Within DFT-r2SCAN, Ba₂LaMn₃O₇ (Pmmm, No. 47) is found to have a largest spin moment on one atom of 4.200 μB.

Within DFT-PBE, CaVCl5 (C2/c) is found to have a largest spin moment on one atom of 1.826 μB.

Co₂EuGe₄La (Immm, No. 71) was studied in PBE+U, where its largest spin moment on one atom equals 6.640 μB.

Within DFT-PBE, GdInN₂ (R-3m, No. 166) (+3% equibiaxial strain in (0001), other strain components zero) is found to have a largest spin moment on one atom of 6.755 μB, an energy relative to the unstrained cell of 27.35 meV/atom and a mean in-plane stress, positive in tension of 9.838 GPa.

Within DFT-PBEsol, LiCo3O6 (C2/m) (-2% biaxial strain in the (001) plane) is found to have a largest spin moment on one atom of 0.539 μB, an energy relative to the unstrained cell of 10.80 meV/atom and a mean in-plane stress, positive in tension of -8.695 GPa.

Within HSE03, NbO₄Ti (P-42₁m, No. 113) is found to have a largest spin moment on one atom of 0.546 μB.

A 2D sheet of Se₂V (fixed MoSe₂ cell) was studied in DFT-HSE06, where its largest spin moment on one atom equals 1.296 μB.

Within PBE+U, suzukiite (BaO₇Si₂V) is found to have a largest spin moment on one atom of 1.070 μB.

Within DFT-r2SCAN, Co₃F₆Mn₄O₆ (I-43m, No. 217) is found to have a largest spin moment on one atom of 4.200 μB.

Within DFT-r2SCAN, Ag₄Cr₃LiO₈ (R-3m, No. 166) is found to have a largest spin moment on one atom of 2.870 μB.

Within DFT-PBE, NiO₆Si₂Sr (C2/c, No. 15) (fixed CaNiSi₂O₆ cell) is found to have a largest spin moment on one atom of 1.616 μB.

MnO₃Zr (R-3, No. 148) was studied in DFT-r2SCAN, where its largest spin moment on one atom equals 4.513 μB.

Within DFT-r2SCAN, AsFe₂O₅ (C2/c, No. 15) is found to have a largest spin moment on one atom of 3.990 μB.

SnNiBO4 (Cmce) was studied in DFT-r2SCAN, where its largest spin moment on one atom equals 1.690 μB.

FeGd₂O₇Sb (Imma, No. 74) was studied in PBE+U, where its largest spin moment on one atom equals 6.840 μB.

Within PBE+U, cubic spinel CdCr₂O₄ is found to have a largest spin moment on one atom of 2.990 μB.

Within DFT-PBEsol, GaMn (Pm-3m, No. 221) (remark: not the ground state) is found to have a largest spin moment on one atom of 2.787 μB.

Li4Cr3NiO8 (C2/m) was studied in PBE+U, where its largest spin moment on one atom equals 2.930 μB.

CdMn2Te3 (P3m1) (-2% uniaxial strain along [0001]) was studied in DFT-HSE06, where its largest spin moment on one atom equals 4.424 μB.

A 2D sheet of Cl₂Co (in-plane ε_xx = ε_yy = +3.6%) was studied in LDA (VWN)+U, where its largest spin moment on one atom equals 2.658 μB.

CoGe₂K₃O₇ (C2/c, No. 15) was studied in DFT-r2SCAN, where its largest spin moment on one atom equals 2.970 μB.

In experiments on FePO4 (Pnma), the ordered moment is 4.15 μB (for Fe, at 2 K, by neutron diffraction, on a powder). Within revTPSS, FePO4 (Cmcm) (+2% biaxial strain in the (001) plane) is found to have a largest spin moment on one atom of 4.070 μB.

K3PdMnO4 (Cmcm) was studied in PBE+U, where its largest spin moment on one atom equals 3.780 μB.

Within DFT-r2SCAN, Ba₃MoO₉V₂ (P1, No. 1) is found to have a largest spin moment on one atom of 1.760 μB.